Sr₂CaMgPb₂ (#26) (1/1 superlattice) was studied in r²SCAN (remark: doubtful: the gap is so narrow that the bands may be inverted), where its directional harmonic mean hole mass ⟨1/mh*⟩⁻¹ equals 0.179 m_e. ZrTaNbN (#11) (2/2 superlattice) was studied in PBEsol, where its mean atomic volume equals 15.0 Å³ per atom. MgZrCo₄ (#216) was studied in HSE06, where its net magnetic moment μ equals 1.01 Bohr magnetons per atom. NiO (P42/mmc) was studied in r²SCAN, where its mean atomic volume equals 9.6 Å³ per atom. In the lab, NiO (Fm-3m) shows a volume of 9.11 Å³/atom (diffraction). K₂ScInO₄ (#164) (1/1 superlattice) was studied in r²SCAN, where its E_form equals -2.45 eV/atom. BeHgSi₂As₄ (#82) was studied in HSE06, where its mean atomic volume equals 21.3 Å³ per atom. ScCo2Al2 (I4/mmm) was studied in PET-OMat-S (machine-learned potential), where its B0 equals 112 GPa. TaNbSe2S2 (Cm) (1 + 1 superlattice) was studied in HSE06+D3(BJ), where its calculated Eg equals 0.00 eV. ScAlTe₃ (#25) (2/2 superlattice) was studied in WC, where its directional harmonic mean hole mass ⟨1/mh*⟩⁻¹ equals 0.754 m_e. Within PET-MAD-S 1.6 (machine-learned potential), Hf₄GaGe (#125) (1/1 superlattice) is found to have a mean atomic volume of 19.3 Å³ per atom. Within r²SCAN, CoSeS (#31) is found to have an electronic DOS in a window of about ±0.4 eV centered on the Fermi energy of 0.295 states/eV per atom, a spin polarization near the Fermi level of 99.35 % and a largest atomic spin magnetic moment of 1.094 μ_B. Within SevenNet-0 (machine-learned potential), Ga₆N₃P₂As (#6) is found to have a vt (polycrystal) of 2.298 km s⁻¹ and a Debye temperature (elastic) of 299.1 K. MnFeCo₆Ga₄ (#65) (2/2 superlattice) was studied in PBEsol, where its E_form equals -0.23 eV/atom. CuInSeS (#25) (3/3 superlattice) was studied in BEEF-vdW, where its mean atomic volume equals 24.2 Å³ per atom. MnCr (Pm-3m) (1 + 1 superlattice) was studied in BEEF-vdW, where its electronic DOS in a window of about ±0.4 eV centered on the Fermi energy equals 1.585 states/eV per atom, its spin polarization near the Fermi level equals 17.89 % and its largest atomic spin magnetic moment equals 0.829 μ_B. Within r²SCAN, SrCo2Ga2 (Fddd) is found to have an E_form of -0.14 eV/atom. Zn₄TeSSe₂ (#17) (2/2 superlattice) was studied in PET-OMat-S (machine-learned potential), where its E_form equals -0.65 eV/atom. Sc₆Ru₄FeCo (#123) (1/1 superlattice) was studied in HSE06, where its spin polarization near the Fermi level equals -9.76 % and its largest atomic spin magnetic moment equals 2.979 μ_B. Within SevenNet-0 (machine-learned potential), ZnSiO3 (R3c) is found to have a mean atomic volume of 8.7 Å³ per atom. Measurements on ZnSiO3 (C2/c) find a volume of 11.05 Å³/atom (diffraction). Within LDA, an ultrathin sheet of SiS₂ (silicon(IV) sulfide) (double layer, interlayer rotation 180°, S–S eclipsed across the interface) is found to have a valence band maximum below the vacuum level of 6.59 eV. Within r²SCAN+rVV10, Zr₂Mn₂Co₂SnPb (#31) (2/2 superlattice) is found to have an electronic DOS in a window of about ±0.4 eV centered on the Fermi energy of 0.765 states/eV per atom, a spin polarization near the Fermi level of -68.52 % and a largest atomic spin magnetic moment of 3.654 μ_B. Hf4AgHgN2 (P-6m2) (1 + 1 superlattice) was studied in HSE06, where its mean atomic volume equals 16.4 Å³ per atom. In₂SeS (#10) (1/1 superlattice) was studied in r²SCAN, where its directional harmonic mean hole mass ⟨1/mh*⟩⁻¹ equals 0.533 m_e and its median energy of optical excitations equals 4.172 eV. Within PBEsol, SrAgBi (P63mc) is found to have a B0 of 39 GPa. Within SCAN, NiC (Cmcm) is found to have an E_form of 0.60 eV/atom. Within LDA+SOC, LaPt₄ (#139) is found to have a mean atomic volume of 18.2 Å³ per atom. LaPdGe₂ (#63) was studied in MACE-MPA-0 (machine-learned potential), where its E_form equals -0.85 eV/atom. CdTi₂Si (#166) was studied in WC, where its electronic DOS in a window of about ±0.4 eV centered on the Fermi energy equals 0.776 states/eV per atom. Within optB86b-vdW, NiGe (P6/mmm) is found to have an electronic DOS in a window of about ±0.4 eV centered on the Fermi energy of 0.617 states/eV per atom. Within r²SCAN, Ta2AsP (Pmm2) (4 + 4 superlattice) is found to have a mean bond length at the As site for 6-fold coordination of 2.600 Å. Within r²SCAN, BaLaCuSe₃ (#11) is found to have an electron effective mass of 0.57 m_e. Within r²SCAN, SrAsH (R3m) is found to have an E_form of -0.88 eV/atom.